First-principles data

revPBE run on C15 TaV2 finished: G (polycrystalline average) = 33.2 GPa, polycrystalline elastic modulus E = 94.3 GPa, isotropic Poisson's ratio = 0.417, c11 = 247 GPa, c12 = 162 GPa, c13 = 162 GPa [experimental value: shear modulus = 47.8 GPa (10 K, resonant ultrasound spectroscopy), Poisson's ratio = 0.375 (300 K, resonant ultrasound spectroscopy); TaV2 (alloy, Im-3m): Young's modulus = 143.8 GPa (295 K, resonant ultrasound spectroscopy)]
r²SCAN+D4 run on eulytite (Bi4Si3O12) finished: G (polycrystalline average) = 57.4 GPa, polycrystalline elastic modulus E = 135 GPa, isotropic Poisson's ratio = 0.179, c11 = 152 GPa, c12 = 29.0 GPa, c13 = 29.0 GPa
LAK run on filled skutterudite LaRu4Sb12 finished: G (polycrystalline average) = 51.4 GPa, polycrystalline elastic modulus E = 129 GPa, isotropic Poisson's ratio = 0.257, c11 = 182 GPa, c12 = 42.5 GPa, c13 = 42.5 GPa [experimental value: C11 = 167.6 GPa (single crystal, 77 K, ultrasound)]
RPBE run on rutile GeO2 (P42/mnm) finished: G (polycrystalline average) = 116 GPa, polycrystalline elastic modulus E = 287 GPa, isotropic Poisson's ratio = 0.236, c11 = 232 GPa, c12 = 115 GPa, c13 = 141 GPa [experimental value: shear modulus = 150.9 GPa (rutile, 293 K, Hill average of single-crystal elastic constants, ultrasonic pulse), Young's modulus = 378 GPa (tetragonal, isotropic average), Poisson's ratio = 0.26 (tetragonal), C11 = 337.2 GPa (rutile structure, 298 K), C12 = 188.2 GPa (single crystal, ultrasonics), C13 = 187.4 GPa (single crystal, ultrasonics)]